Computed values

formula & space group & system & theory & remark & result & experiment \\
\hline
Hf2ZrTiO8 & Pm & neutral missing O atom (next to 1 Hf and 2 Zr), supercell size: 24 atoms & mBJ & - & calculated largest energy gap near the Fermi level 3.181 eV; calculated E_gap (HOMO-LUMO) 0.624 eV & - \\
ordered Rb0.5K0.5H & R-3m & neutral H interstitial, supercell size: 28 atoms & HSE06 & - & calculated largest energy gap near the Fermi level 2.720 eV; calculated E_gap (HOMO-LUMO) 1.151 eV; total magnetic moment per cell 1 μ_B; largest on-site spin moment 0.035 μ_B & - \\
spinel MgRh2O4 & - & - & HSE06@PBE & - & calculated largest energy gap near the Fermi level 2.909 eV; calculated E_gap (HOMO-LUMO) 2.909 eV & - \\
ordered In0.5Ga0.5As & P1 & neutral In-on-Ga antisite (site 1 of 3), supercell size: 24 atoms & HSE06 & - & calculated largest energy gap near the Fermi level 0.770 eV; calculated E_gap (HOMO-LUMO) 0.770 eV & In0.5Ga0.5As (alloy, F-43m): band gap 0.72 eV (polycrystal, 300 K, direct, n = 5e16 to 2.5e18 cm-3, photoconductivity) \\
In4Ga2P3As3 & Cm & neutral Ga-on-In antisite (site 4 of 4), supercell size: 36 atoms & PBE0@PBE & - & calculated largest energy gap near the Fermi level 1.649 eV; calculated E_gap (HOMO-LUMO) 1.649 eV & - \\
CdZn4S5 & Cm & neutral Zn vacancy (site 1 of 4), 30-atom cell & r2SCAN & doubtful: the moment doesn't fit the electron count, so bands are partly filled on this k-mesh & calculated largest energy gap near the Fermi level 1.899 eV; calculated E_gap (HOMO-LUMO) 0.000 eV & CdZn4S5 (alloy, F-43m): band gap 3.25 eV (film, 190 nm, optical absorption) \\
GaAl5N6 & R3 & Mg on the Al site (site 3 of 3), 1 of 20 replaced & PBE & - & calculated largest energy gap near the Fermi level 3.484 eV; calculated E_gap (HOMO-LUMO) 0.000 eV & - \\
theta-aluminium oxide & C2/m & neutral missing Al atom (6-fold site), supercell size: 30 atoms & PBE+D3(BJ) & - & calculated largest energy gap near the Fermi level 4.738 eV; calculated E_gap (HOMO-LUMO) 0.000 eV & undoped Al2O3 (θ, C2/m): band gap 7.4 eV \\